Computed values

[r2SCAN] orthorhombic ordered CdSe0.125Te0.875 (Pmm2, no. 25): electron effective mass = 0.09 m_e
[mTASK] trigonal BaBiSbO6 (P312, no. 149): electron effective mass = 0.74 m_e
[rSCAN] monoclinic Mg4HgPbSe4Te2 (Cm, no. 8), +1.5% biaxial strain in the (010) plane: hole mass (harmonic mean over directions) = 0.873 m_e
[PET-OMAD-S (machine-learned potential)] orthorhombic LiTiNO (Pmmn, no. 59): volume = 9.0 Å³/atom
[PBEsol] CrTi2HfC2N2 (Cm), Cm order with 29% unlike pairs: magnetic moment = 0.22 μB/atom
[PET-MAD-S 1.6 (machine-learned potential)] rhombohedral ordered GeS0.4Se0.2Te0.4 (R-3m, no. 166): shear modulus (Hill average) = 35.42 GPa, Young's modulus (Hill average) = 88.10 GPa, elastic constant C11 = 101.8 GPa, elastic constant C12 = 33.88 GPa, elastic constant C13 = 39.70 GPa, elastic constant C33 = 85.96 GPa
[PET-OMAD-S (machine-learned potential)] orthorhombic InGaNAs (Pmm2, no. 25): shear modulus (Hill average) = 37.39 GPa, Young's modulus (Hill average) = 98.96 GPa, Poisson's ratio (Hill average) = 0.323, Vickers hardness (empirical estimate) = 5.646 GPa, longitudinal speed of sound in a polycrystal = 4.839 km/s, transverse speed of sound in a polycrystal = 2.472 km/s
[r2SCAN] cubic LuCu6S8 (Fm-3m, no. 225): bulk modulus = 71 GPa
[PBEsol] CdMg4S3Te2 (Imm2): theoretical band gap = 1.42 eV
[r2SCAN] tetragonal Fe5Co2Ni (I4/mmm, no. 139), -1% biaxial strain in the (001) plane: lattice constant a = 5.627 Å, lattice constant c = 5.752 Å, density = 8.312 g/cm³, mean distance to the nearest neighbour = 2.455 Å, shortest distance from Ni to its first shell of neighbours = 2.455 Å, longest distance from Ni to its first shell of neighbours = 2.455 Å
[PBEsol] trigonal TaWV2S8 (P3m1, no. 156): density of states within about 0.4 eV of the Fermi level = 0.419 states/eV per atom, spin polarisation near the Fermi level = -13.43 %, largest spin moment on one atom = 0.901 μB
[MACE-MPA-0 (machine-learned potential)] orthorhombic BaYNaSe3 (Cmcm, no. 63): bulk modulus = 38 GPa
[r2SCAN+rVV10] monoclinic ordered Ge4BiAs0.5P1.5 (Pm, no. 6): formation energy = 0.22 eV/atom
[r2SCAN+D3(BJ)] rhombohedral GeBi6Te10 (R-3m, no. 166): lattice constant a = 4.366 Å, lattice constant c = 104.8 Å, density = 7.494 g/cm³, mean distance to the nearest neighbour = 3.069 Å, shortest distance from Bi to its first shell of neighbours = 3.054 Å, longest distance from Bi to its first shell of neighbours = 3.265 Å [experiment: a = 4.351, c = 101.874 Å (trigonal, 92 K), density 7.769 g/cm³ (trigonal, calculated from lattice parameters)]
[PET-OMat-S (machine-learned potential)] V4Re (I4/m): shear modulus (Hill average) = 50.89 GPa, Young's modulus (Hill average) = 141.1 GPa, elastic constant C11 = 281.6 GPa, elastic constant C12 = 187.6 GPa, elastic constant C13 = 147.6 GPa, elastic constant C33 = 340.8 GPa
[rev-vdW-DF2] rhombohedral MnPb3O8 (R-3m, no. 166): density = 8.415 g/cm³, mean distance to the nearest neighbour = 2.048 Å, lattice constant a = 6.641 Å, lattice constant c = 12.47 Å, mean distance from the Pb site to its 6 nearest neighbours = 2.230 Å
[GW (G0W0 from HSE06)] orthorhombic Mg2SnSe4 (Cmc2_1, no. 36): theoretical band gap = 1.10 eV
[PBEsol] tetragonal Ta2Cr (I4/mmm, no. 139): lowest optical phonon at the zone centre (negative if imaginary) = 135.0 cm⁻¹
[SevenNet-l3i5 (machine-learned potential)] W6InSn (Pm-3): shear modulus (Hill average) = 60.26 GPa, Young's modulus (Hill average) = 164.7 GPa, elastic constant C11 = 335.0 GPa, elastic constant C12 = 140.9 GPa, elastic constant C44 = 43.37 GPa, Poisson's ratio (Hill average) = 0.366
[r2SCAN] tetragonal ordered CuSn0.5Si0.5P2 (I-4, no. 82): formation energy = -0.11 eV/atom
[MACE-MPA-0 (machine-learned potential)] orthorhombic Si2CO6 (C222, no. 21): volume = 11.8 Å³/atom
[RPA@r2SCAN] orthorhombic silver metagermanate (Ag2GeO3) (Imm2, no. 44): formation energy = -0.91 eV/atom
[r2SCAN] orthorhombic Ti2RhAl3 (Cmmm, no. 65): volume = 15.2 Å³/atom
[HSE06] rhombohedral CsHgN3O6 (R3, no. 146), -4.5% biaxial strain in the (0001) plane, other dimensions held (remark: doubtful): hole mass (harmonic mean over directions) = 1.182 m_e
[HSE06] Ga2AlBN4 (Pm): theoretical smallest direct gap = 4.184 eV
[PBEsol] tetragonal Co2MnGa (P4/mmm, no. 123), started as P4/mmm (form 1): density of states within about 0.2 eV of the Fermi level = 0.696 states/eV per atom, mean Fermi velocity = 2.445 10⁵ m/s, spin polarisation near the Fermi level = 80.69 %, shear modulus (Hill average) = 95.29 GPa, Young's modulus (Hill average) = 248.6 GPa, elastic constant C11 = 281.9 GPa
[HSE03] tetragonal Mg5PdIn2 (I4/mmm, no. 139): theoretical band gap = 0.00 eV
[PBEsol] cubic Pd3In7 (Im-3m, no. 229), -1.2% uniaxial strain along [001]: energy relative to the unstrained cell = 0.994 meV/atom, uniaxial stress, positive in tension = -1.332 GPa
[PBEsol] tetragonal SbGaO2Se (P4mm, no. 99), +1.5% biaxial strain in the (001) plane: volume = 16.6 Å³/atom
[HSE06@PBE] trigonal germanium carbide (GeC) (P3m1, no. 156): theoretical smallest direct gap = 4.167 eV
[rVV10] triclinic C5H10N2O7P2 (P-1, no. 2), at 2 GPa: volume = 8.5 Å³/atom [experiment: C5H10N2O7P2 (P-1) at ambient pressure: volume 9.14 Å³/atom (298 K, diffraction)]
[PBEsol] orthorhombic Ag2CuPS4 (Fmm2, no. 42): energy relative to the I-4 order = 33.67 meV/atom